Computed values

Calculations on Y6Pd2LiAg3 [I4mm] with LDA yield a formation energy from the elements of -0.47 eV per atom. With r2SCAN, we obtain for Na2CdSiSeTe3 [Cm] a formation energy from the elements of -0.66 eV per atom. With PBEsol, we obtain for ordered YIn0.5Ga0.5N2 [Amm2] a formation energy from the elements of -0.79 eV per atom. With rev-vdW-DF2, we obtain for GaBNAs [P-6m2] a V/N of 16.2 Å^3/atom. Calculations on NaSrIrH6 [P3m1] with PBEsol yield a bulk modulus B of 33 GPa. With rev-vdW-DF2, we obtain for SrPt2B2N [I4/mmm] (under 5 GPa) a V/N of 12.8 Å^3/atom. With HSE06, we obtain for RbYS2 [P-3m1] (on the lattice of RbScS2) a computed minimum direct energy gap of 3.512 eV. Calculations on ZrNi2Si2 [I4/mmm] (-2.25% biaxial strain in the (110) plane) with r2SCAN yield a V/N of 13.2 Å^3/atom. Experimentally, unstrained ZrNi2Si2 (I4/mmm) has a volume of 13.61 Å³/atom (diffraction).